DFT results

C8H8BrNO2 (space group P21), [100], [010] shear strain component = +4.5% by HSE06+D3(BJ) → calculated Eg (direct) 3.582 eV
Hf2FePtSb2 (space group I-42d), +2.4% biaxial strain in the (001) plane by AK13 → hole effective mass (harmonic mean over directions) 0.372 m₀
wurtzite ZnTe (space group P63mc), +1.5% biaxial strain in the (11-20) plane by HSE06 hybrid DFT → V/N 29.6 Å³/atom [measured: unstrained ZnTe (P63mc): volume 27.59 Å³/atom (diffraction)]
Ta2Sn2SSe7 (space group P3m1) by MS0 → electronic density of states near the Fermi level (within about 0.4 eV) 0.319 states/eV per atom
ZnCu2Mn (space group P4/mmm) by PBEsol+DMFT → largest lasting magnetic moment of any d shell in the paramagnetic regime 3.260 μB, max. d-shell μ_inst 3.458 μB
Ag4Mg2CaSr (space group Pmm2), (010) biaxial strain, ε∥ = +2.4%, ε⊥ = 0 by AM05 → calculated energy band gap 0.00 eV
C4H5BrN2O (space group P-1) by HISS → calculated energy band gap 5.66 eV
Cs2Sr2PAs (space group P4mm) by PBEsol+D3(BJ) → calculated energy band gap 0.98 eV
stannite CdCu2GeTe4, [001] axis strained uniaxially by +1% by PET-OMat-S (machine-learned potential) → V/N 29.6 Å³/atom
NiCr3N (space group P-4m2) by DFT-LDA → electronic density of states near the Fermi level (within about 0.4 eV) 1.237 states/eV per atom
Mg6TiO8 (space group Fm-3m), +2% uniaxial strain along [001] by PET-OMAD-S (machine-learned potential) → V/N 10.1 Å³/atom
NiMo2Si2 (space group C2/m), +2% uniaxial strain along [001] by DFT-LDA → electronic density of states near the Fermi level (within about 0.2 eV) 0.487 states/eV per atom